| Crystal | Space group | System | Functional | Atomic volume [Å³ per atom] | experiment |
|---|---|---|---|---|---|
| B2 LuAu | Pm-3m | - | r2SCAN meta-GGA | 21.5 | volume 21.35 Å³/atom (diffraction) |
| ZnNaSb | P4/nmm | - | r2SCAN meta-GGA | 24.2 | volume 24.61 Å³/atom (diffraction) |
| AlMnC2 | P63/mmc | - | r2SCAN meta-GGA | 8.6 | - |
| IrCu3Ac4O12 | P-1 | - | r2SCAN meta-GGA | 12.7 | - |
| Chevrel-phase Mo6SrS8 | - | - | DFT (PBE) | 19.3 | volume 18.84 Å³/atom (diffraction) |
| La4Be2Sb5As3 | Pmm2 | - | r²SCAN+rVV10 | 25.3 | - |
| alpha-Mg2C3 | - | - | HSE06 hybrid DFT | 12.5 | - |
| CdTl2F4 | I4/mmm | - | r²SCAN+rVV10 | 17.9 | - |
| Ti2FeN3 | P-3m1 | - | r2SCAN meta-GGA | 9.5 | - |
| CF2 | Pnma | - | r²SCAN+rVV10 | 10.2 | - |
| Ba2H2O | Pnma | - | r²SCAN+rVV10 | 20.8 | - |
| Hg2MnBr6 | P-31m | - | r²SCAN+rVV10 | 28.5 | - |
| Bi2O2S | I4/mmm | - | r2SCAN meta-GGA | 17.7 | - |
| Co5BaSb3 | Cmcm | non-spin-polarized | r2SCAN meta-GGA | 17.8 | - |
| TlRbBr2 | Amm2 | - | r²SCAN+rVV10 | 34.7 | - |
| CrTl3O3 | P63/m | - | r2SCAN meta-GGA | 21.7 | - |
| ScKBr4 | I41/a | - | r2SCAN meta-GGA | 35.8 | - |
| CrO3 | P-1 | - | r²SCAN+rVV10 | 12.2 | CrO3 (Ama2): volume 14.71 Å³/atom (diffraction) |
| BeMnP | Pnma | - | r2SCAN meta-GGA | 11.9 | - |
| CoBaN | P42/mmc | - | r2SCAN meta-GGA | 18.9 | - |
| Lu2Ge2O7 | C2/m | - | r2SCAN meta-GGA | 13.6 | Lu2Ge2O7 (P41212): volume 12.43 Å³/atom (diffraction) |
| SnIr3Li4C | R3 | - | r2SCAN meta-GGA | 13.8 | - |
| Ir6ScLuB4 | P6/mmm | - | r2SCAN meta-GGA | 13.0 | - |
| Ni4K3O8 | R-3m | - | r²SCAN+rVV10 | 11.8 | - |
| PtLi | R-3m | - | r2SCAN meta-GGA | 13.6 | PtLi (P-6m2): volume 13.62 Å³/atom (diffraction) |
| V2MgO6 | I4/mmm | - | r2SCAN meta-GGA | 27.5 | V2MgO6 (C2/m): volume 11.28 Å³/atom (diffraction) |
| TlSbS2 | P-1 | - | r²SCAN+rVV10 | 26.8 | - |
| SnRu2Se2I4 | C2/m | - | r2SCAN meta-GGA | 29.9 | - |
| Zr3Hf2N | P63/mmc | - | r2SCAN meta-GGA | 19.4 | - |
| heazlewoodite-type Ni3Se2 | - | - | r2SCAN meta-GGA | 14.9 | volume 15.22 Å³/atom (diffraction) |
| CdMg2B2 | R-3m | - | r2SCAN meta-GGA | 14.1 | - |
| RbTaO3 | Pm-3m | - | r²SCAN+rVV10 | 13.0 | RbTaO3 (C2/m): volume 16.53 Å³/atom (diffraction) |